{"compound": "monoclinic NiPd₃Ge₄", "space_group": "Pm, No. 6", "system": "-1.2% biaxial strain in the (001) plane", "method": "DFT-PBE", "volume [Å3/atom]": 16.0}
{"compound": "MgZnSc4O8", "space_group": "F-43m", "method": "DFT-PBEsol", "E_form [eV atom⁻¹]": -3.19}
{"compound": "orthorhombic Sr₂GaMnO₅F", "space_group": "Pmmm, No. 47", "method": "DFT-PBE", "remark": "not the ground state", "net spin moment [Bohr magnetons per atom]": 0.30}
{"compound": "tetragonal Ba₂TiSnO₆", "space_group": "P4/mmm, No. 123", "system": "+3% biaxial strain in the (001) plane", "method": "PET-OMat-S (machine-learned potential)", "volume [Å3/atom]": 14.5}
{"compound": "monoclinic CdCu₃O₄", "space_group": "Pm, No. 6", "system": "+2.4% biaxial strain in the (001) plane", "method": "PET-OMat-S (machine-learned potential)", "E_strained − E_unstrained [meV/atom]": 4.700, "average of the two in-plane principal stresses (tension taken as positive) [GPa]": 2.524}
{"compound": "PbZrO3", "space_group": "Amm2", "system": "-0.8% biaxial strain in the (001) plane", "experiment": "PbZrO3 (Amm2): a = 4.134, b = 5.89, c = 5.897 Å (diffraction, on the paper's own axes); unstrained PbZrO3 (Pbam): density = 8.3 g/cm³", "method": "DFT (r2SCAN)", "a-axis length [Å]": 4.105, "lattice parameter b [Å]": 5.848, "c lattice constant [Å]": 6.067, "crystal density [g/cc]": 7.899, "average nearest-neighbor distance ⟨dNN⟩ [Å]": 2.096, "shortest Zr nearest-neighbour distance [Å]": 2.016}
{"compound": "orthorhombic Ga₃AlP₂As₂", "space_group": "Amm2, No. 38", "system": "-2.4% uniaxial strain along [010]", "method": "HSE06@PBE", "calculated smallest direct gap [eV]": 1.728}
{"compound": "rhombohedral ordered SnS₀.₅Se₀.₅", "space_group": "R-3m, No. 166", "method": "DFT (LDA)", "volume [Å3/atom]": 24.4}